First-principles data

With PET-OMat-S (machine-learned potential), we obtain for YSc₂Al₂N₅ in C2/m, no. 12 (-1% (001) biaxial strain) a volume of 11 Å3/atom.
Calculations on PtPdNi₂SiGe₃ in Pm, no. 6 (-1.6% uniaxial deformation along [001]) with SevenNet-l3i5 (machine-learned potential) yield a volume of 15 Å3/atom.
Calculations on Sc₂PtAl₄Sn₂ in I4/mmm, no. 139 with SevenNet-0 (machine-learned potential) yield a volume of 20 Å3/atom.
Measurements on unstrained KSnAs (P63mc) find a volume of 31.21 Å³/atom (diffraction). With DFT (LDA), we obtain for KSnAs in P63mc (-1% biaxial strain in the (10-10) plane) a volume of 29 Å3/atom.
Calculations on Hg₂Ge₂Sb₃P in C2, no. 5 with DFT-PBEsol yield a volume of 29 Å3/atom.
With CHGNet 0.3.0+D3(BJ) (machine-learned potential), we obtain for C₆F₈O₄ in P1̄, no. 2 (external pressure of 6 GPa) a volume of 10 Å3/atom.
As measured, WAlO4 (C2/m) at ambient pressure has a volume of 9.78 Å³/atom (diffraction). Calculations on WAlO₄ in Immm, no. 71 (external pressure of 20 GPa) with DFT-PBEsol (remark: doubtful: the cells may differ in a second way, such as a distortion that only some of them made, so their differences needn't come from the stated change) yield a volume of 9 Å3/atom.
Calculations on LaPdZn in Pnma with SevenNet-l3i5 (machine-learned potential) yield a volume of 22 Å3/atom.
In the lab, Li2Se (Fm-3m) shows a volume of 18.05 Å³/atom (diffraction). With DFT-PBEsol, we obtain for Li2Se in Pn-3m (remark: doubtful) a volume of 27 Å3/atom.
With AM05, we obtain for BaMg2LaMn in P4/mmm a volume of 29 Å3/atom.
With DFT-PBEsol, we obtain for Mn2FePtNi2 in P4mm a volume of 12 Å3/atom.
As measured, unstrained Cu3SbSe4 (I-42m) has a volume of 22.59 Å³/atom (diffraction). Calculations on famatinite-type Cu₃SbSe₄ (+2% uniaxial deformation along [001]) with OFR2 yield a volume of 22 Å3/atom.
Calculations on Cd₂Hg₃Se₂TeS₂ in Pm, no. 6 (external pressure of 3 GPa) with DFT-PBEsol yield a volume of 27 Å3/atom.
Calculations on Ca₂N₂I in C2/c, no. 15 with PET-MAD-S 1.6 (machine-learned potential) yield a volume of 20 Å3/atom.
With SevenNet-l3i5 (machine-learned potential), we obtain for Ir6SnGe in P42/mcm (remark: doubtful: it relaxed to a cell whose proportions differ from the given one's by over 8%) a volume of 15 Å3/atom.
With BEEF-vdW, we obtain for Ti₂SnS₃Se₃ in P3m1, no. 156 (-1.5% uniaxial deformation along [11̄00]) a volume of 24 Å3/atom.
With DFT-PBEsol, we obtain for SrY₂S₃ in P3̄m1, no. 164 (33% unlike-species pairs, P3m1 ordering) a volume of 22 Å3/atom.
Calculations on ZrCrAs in Pnma, no. 62 with HISS yield a volume of 17 Å3/atom.
Calculations on Hf₃RuRh₂ in P4/mmm, no. 123 (external pressure of 8 GPa) with DFT (r2SCAN) yield a volume of 16 Å3/atom.
Experiment gives Cr2N (P-31m) a volume of 9.97 Å³/atom (diffraction). With r²SCAN+rVV10, we obtain for Cr2N in I41/amd a volume of 9 Å3/atom.
With SOGGA, we obtain for Zr6C in P-31m a volume of 20 Å3/atom.
When unstrained Mo (Im-3m) is measured, the volume is 15.57 Å³/atom (diffraction). With DFT (r2SCAN), we obtain for Mo (+1.2% uniaxial deformation along [001]) a volume of 16 Å3/atom.
With PBEsol+D3(BJ), we obtain for Sn4C2TeSe in P-6m2 (at 3 GPa) a volume of 19 Å3/atom.
Calculations on HfZr₃Pb₂As₂ in P3m1, no. 156 with HSEsol yield a volume of 22 Å3/atom.